{"formula": "orthorhombic Na2 O3 Pd2", "sg": "No. 44", "xc": "r2SCAN", "magnetization M [μB per atom]": 0.00}
{"formula": "2H-niobium disulphide", "sg": "No. 194", "case": "no spin", "xc": "r2SCAN", "theoretical density [g/cm³]": 4.29, "DOS(EF) [per eV per atom]": 0.936, "measured": "NbS2 (hexagonal, P63/mmc): density = 4.41 g/cm³"}
{"formula": "hexagonal Bi1 Li1 Sr1", "sg": "No. 194", "xc": "r2SCAN", "E_form [eV/atom]": -1.00}
{"formula": "rhombohedral Ga1 Li2 Zn1", "sg": "No. 166", "xc": "r2SCAN+rVV10", "magnetization M [μB per atom]": 0.00}
{"formula": "full-Heusler YPd2Sn", "xc": "r2SCAN", "K0 [GPa]": 118}
{"formula": "orthorhombic potassium arsenite", "sg": "No. 40", "xc": "HSE06", "theoretical bandgap [eV]": 5.22}
{"formula": "rhombohedral perovskite rubidium germanium bromide", "xc": "r2SCAN", "magnetization M [μB per atom]": 0.00}
{"formula": "BrCl", "sg": "Cmcm", "xc": "HSE06+D3", "E_form [eV/atom]": -0.08}
{"formula": "LiZr2GaAl4", "sg": "P4/mmm", "xc": "r2SCAN", "theoretical density [g/cm³]": 4.48, "cohesion energy [eV/atom]": 4.25, "DOS(EF) [per eV per atom]": 0.235}
{"formula": "orthorhombic Ac2 Cu1 Rb1 S3 Te1", "sg": "No. 63", "xc": "r2SCAN", "theoretical bandgap [eV]": 1.80}
{"formula": "ZrGe", "sg": "Cmcm", "xc": "a learned potential, Reuss's bound at 300 K, on a structure that the potential relaxed and DFT didn't", "Reuss bulk modulus at room temperature from a machine-learning interatomic potential [GPa]": 118.4}
{"formula": "LaCoIn5", "sg": "P4/mmm", "xc": "r2SCAN", "E_form [eV/atom]": -0.33}
{"formula": "orthorhombic N1 O2 Sr1 W1", "sg": "No. 51", "xc": "r2SCAN, for the best-conducting or the mean polarisation", "lowest plasmon energy for the electric field along the most conductive direction or averaged over directions [eV]": 2.28}
{"formula": "cubic Au3 Nb1 Te4", "sg": "No. 215", "case": "temperature: 300, carriers: electrons, doping: 19", "xc": "r2SCAN's bands with HSE06's correction to the gap (with spin-orbit coupling)", "theoretical band gap including spin-orbit coupling [eV]": 1.54}
{"formula": "cubic Ag2 Ra1", "sg": "No. 227", "xc": "isotropic Eliashberg theory in PBEsol", "isotropic Eliashberg Tc [K]": 0.0}
{"formula": "orthorhombic Ga5 Na1 O12 Ti2", "sg": "No. 55", "xc": "r2SCAN", "theoretical density [g/cm³]": 4.99, "energy relative to competing phases [meV atom⁻¹]": -3, "cohesion energy [eV/atom]": 5.40}
{"formula": "orthorhombic In2 Na4 Pb1 Sn1", "sg": "No. 47", "xc": "r2SCAN+rVV10", "smallest principal plasma frequency ħω_p [eV]": 5.47}
{"formula": "SrOsO3", "sg": "Pm-3m", "xc": "r2SCAN", "red-green coordinate a* minus yellow-blue coordinate b*": -46}
{"formula": "rhombohedral C6 Mo1 Nb6", "sg": "No. 148", "xc": "r2SCAN", "magnetization M [μB per atom]": 0.00}
{"formula": "trigonal Co2 H9 Rb3", "sg": "No. 164", "xc": "r2SCAN", "E_form [eV/atom]": -0.13}
{"formula": "orthorhombic Ga2 Hf1 Ti1 V2", "sg": "No. 38", "xc": "r2SCAN", "magnetization M [μB per atom]": 0.03}
{"formula": "Li3Sc(BO3)2", "sg": "P-3", "xc": "r2SCAN", "E_form [eV/atom]": -2.77}
{"formula": "tetragonal Ag1 Sb2 Y1", "sg": "No. 129", "xc": "r2SCAN+rVV10", "smallest principal value of the plasma frequency tensor [eV]": 2.07, "highest Drude plasma frequency along any direction [eV]": 5.41, "rms group velocity of electrons at the Fermi energy [10⁵ m/s]": 8.26, "ρ × λ [10⁻¹⁶ Ω m²]": 22.8, "best-axis resistivity scaling figure of merit ρ0 × λ [10⁻¹⁶ Ω m²]": 17.2, "ρλ along the worst axis [10⁻¹⁶ Ω m²]": 67.5}
{"formula": "BaPdP", "sg": "P213", "xc": "r2SCAN", "smallest principal value of the plasma frequency tensor [eV]": 1.53, "highest Drude plasma frequency along any direction [eV]": 1.53, "rms group velocity of electrons at the Fermi energy [10⁵ m/s]": 2.72, "ρ × λ [10⁻¹⁶ Ω m²]": 62.5, "best-axis resistivity scaling figure of merit ρ0 × λ [10⁻¹⁶ Ω m²]": 62.5, "ρλ along the worst axis [10⁻¹⁶ Ω m²]": 62.5}
{"formula": "TiTaB4", "sg": "P6/mmm", "xc": "PBEsol", "electron-phonon resistivity at room temperature along the direction of highest conductivity [μΩ cm]": 5.07, "ρ_max/ρ_min over crystal directions": 1.01, "electron-phonon resistivity at 77 K in the Ziman approximation [μΩ cm]": 0.33, "temperature coefficient of the phonon-limited resistivity at room temperature [% per K]": 0.50, "electron momentum relaxation time at room temperature (Drude model) [fs]": 19.5, "plasma frequency (PBEsol) [eV]": 7.03}
{"formula": "trigonal Bi2 Ca2 Sr1", "sg": "No. 164", "case": "temperature: 300", "xc": "Boltzmann equation in r2SCAN", "κl,avg (300 K, phonon BTE, r2SCAN) [W m⁻¹ K⁻¹]": 2.28}
{"formula": "monoclinic scandium(III) selenide", "sg": "No. 12", "xc": "a calculation of effective masses (r2SCAN on HSE06+D3's structure, without spin-orbit coupling)", "mean hole effective mass mh* [mₑ]": 0.46, "electron DOS mass [mₑ]": 0.76, "minimum directional electron effective mass [mₑ]": 0.33, "heaviest principal electron mass [mₑ]": 0.62, "splitting between the lowest and next conduction bands at the conduction band minimum [eV]": 1.42, "hole density-of-states effective mass [mₑ]": 0.61}
{"formula": "orthorhombic Ge4 Ir2 Pa1 Y1", "sg": "No. 71", "xc": "PBEsol", "theoretical density [g/cm³]": 11.02, "DOS(EF) [per eV per atom]": 0.46}
{"formula": "hexagonal Se2 Ta1 Tl1", "sg": "No. 187", "xc": "r2SCAN+rVV10, from the optical spectrum", "Drude plasma energy ħω_p [eV]": 3.84}
{"formula": "trigonal In1 Si1 Te3", "sg": "No. 162", "xc": "r2SCAN+rVV10 with independent particles and r2SCAN+rVV10's gap", "high-frequency dielectric constant ε∞ in the independent-particle approximation": 11.99, "variation of the optical absorption onset with polarisation [eV]": 0.07}
{"formula": "hexagonal Br3 O7 Tl17", "sg": "No. 194", "xc": "r2SCAN+rVV10, averaged at 300 K", "mean hole effective mass mh* [mₑ]": 0.82}
{"formula": "NiAs-type BaO", "sg": "P63/mmc", "case": "temperature: 300", "xc": "Boltzmann equation in PET-MAD, on a structure that the potential relaxed and DFT didn't", "Tr(κL)/3 at room temperature (BTE, ML interatomic potential) [W m⁻¹ K⁻¹]": 3.70, "lattice thermal conductivity along the most conductive direction at room temperature from the Boltzmann transport equation with a machine-learned potential [W m⁻¹ K⁻¹]": 4.17, "phonon thermal conductivity κph in the direction where it is lowest, from the Boltzmann equation with an ML potential at room temperature [W m⁻¹ K⁻¹]": 3.47, "ratio of maximum to minimum directional lattice thermal conductivity at room temperature from the Boltzmann transport equation with a machine learning interatomic potential": 1.20, "isotropic average of κl at room temperature in the absence of isotopic disorder (MLFF-based Boltzmann transport calculation) [W m⁻¹ K⁻¹]": 3.71, "mean relative phonon linewidth at room temperature (BTE, machine-learning potential) [%]": 6.0, "measured": "BaO (Fm-3m): thermal conductivity = 3 W/(m K) (300 K, experimental value quoted from Landolt-Börnstein)"}